First-principles data

Sc<sub>2</sub>MnS<sub>4</sub> in C2/m, monoclinic
functional: r2SCAN+rVV10
maximum site-projected spin moment: 4.415 Bohr magnetons
experiment: Sc2MnS4 (cubic spinel, Fd-3m): ordered moment = 5.27 μB (single crystal, for Mn, 1.38 K, single-crystal neutron diffraction refinement)

(0001) AmCl<sub>3</sub> surface in P6<sub>3</sub>/m, hexagonal, t<sub>film</sub> = 6.2 Å
functional: HSE06 hybrid DFT
maximum site-projected spin moment: 6.058 Bohr magnetons

EuS<sub>2</sub> in Immm, orthorhombic
functional: HSE06 hybrid DFT
maximum site-projected spin moment: 6.040 Bohr magnetons

MoSn<sub>2</sub>O<sub>6</sub> in P4<sub>2</sub>/mnm, tetragonal
functional: r2SCAN meta-GGA
maximum site-projected spin moment: 1.260 Bohr magnetons